First-principles data

When MgCdTe2 [R3m] (-2% biaxial strain in the (0001) plane) is calculated with HSE06@PBE, the theoretical smallest direct gap is 2.127 eV. We ran LDA (VWN) on tetragonal Ta₂Mo₂CN₃ [P4/mmm, No. 123] (external pressure of 8 GPa) and found that its density of states within about 0.2 eV of the Fermi level is 0.608 states/eV per atom. When trigonal InGaAs₂ [P3m1, No. 156] (+0.8% isotropic strain within the (0001) plane) is calculated with GFN1-xTB (tight binding) (remark: without LO-TO splitting), the top optical phonon is 251 cm⁻¹. We ran PBE+D3 on tetragonal silver(I) selenide [I4/mmm, No. 139] and found that its volume is 21.6 Å³ per atom. In experiments on Ag2Se (P212121), the volume is 19.86 Å³/atom (290 K, diffraction). We ran LAK on orthorhombic MoFeIr₂B₂ [Pmn2₁, No. 31] (remark: doubtful: it includes the strain energy of another functional's geometry) and found that its energy of formation is -0.20 eV per atom. We ran PET-OMat-S (machine-learned potential) on orthorhombic FeCoB [Amm2, No. 38] and found that its bulk modulus is 234 GPa. When L12 LaPb₃ [Pm3̄m, No. 221] is calculated with GGA-PBE, the lattice constant a is 4.976 Å, the density is 10.25 g/cm³ and the mean distance to the nearest neighbour is 3.519 Å. Measurements on LaPb3 (Pm-3m) find a = 4.89 Å (L1_2). When orthorhombic GeSi₈C [Imm2, No. 44] (under +3.38% shear between [010] and [100]) is calculated with GFN1-xTB (tight binding), the energy relative to the unstrained cell is 2.547 meV/atom and the shear stress is 1.230 GPa. We ran PBE+D3(BJ) on rhombohedral SnSi₄C₅ [R3m, No. 160] (+1.5% isotropic strain within the (101̄0) plane) and found that its mean electron mass is 0.37 electron masses. When zinc(II) selenide (+2% isotropic strain within the (001) plane) is calculated with GGA-PBEsol, the energy relative to the unstrained cell is 4.012 meV/atom and the mean in-plane stress, positive in tension is 1.473 GPa. When trigonal HfW₂Mo₃N₆ [P3̄m1, No. 164] (external pressure of 4 GPa) is calculated with GGA-PBEsol, the density of states within about 0.4 eV of the Fermi level is 0.387 states/eV per atom. We ran GFN1-xTB (tight binding) on trigonal WMoS₃Se [P3m1, No. 156] (-3.6% uniaxial deformation along [0001], cell otherwise fixed) and found that its energy relative to the unstrained cell is 7.492 meV/atom and its uniaxial stress, positive in tension is -4.198 GPa.